When CClO2Pb in C2/m, No. 12 (+1% biaxial strain in the (010) plane) is calculated with DFT-HSE06, the computed direct band gap is 4.404 eV.

When orthorhombic tridymite (O2Si) in C222_1, No. 20 (-3% uniaxial strain along [001], other dimensions held) is calculated with DFT-HSE06, the computed direct band gap is 7.470 eV. Measurements on unstrained O2Si (P42/mnm) find an optical gap of 8.75 eV (single crystal, 290 K, optical absorption threshold).

We ran SCAN0 on As2CuSe2Tl3 in P-4m2, No. 115 (remark: doubtful: the k-mesh, or the interpolation on it, may be too coarse) and found that its computed direct band gap is 0.433 eV.

When Cl6KPb2Tl in R3, No. 146 (+3% biaxial strain in the (10-10) plane, other dimensions held) is calculated with DD-RSH-CAM, the computed direct band gap is 5.077 eV.

When Ag2Al3LiO6 in C2/m, No. 12 is calculated with DFT-HSE06, the computed direct band gap is 3.398 eV.

We ran DFT-HSE06 on InAlMo2O8 in P-3m1 and found that its computed direct band gap is 4.181 eV.

We ran QSGW on GeSi in P6_3mc, No. 186 and found that its computed direct band gap is 1.663 eV.

When Be5MgS2Te4 in P3m1, No. 156 (+3% uniaxial strain along [0001]) is calculated with DFT-HSE06, the computed direct band gap is 1.553 eV, the strain-induced change in total energy is 7.651 meV atom⁻¹ and the uniaxial stress (tension positive) is 3.835 GPa.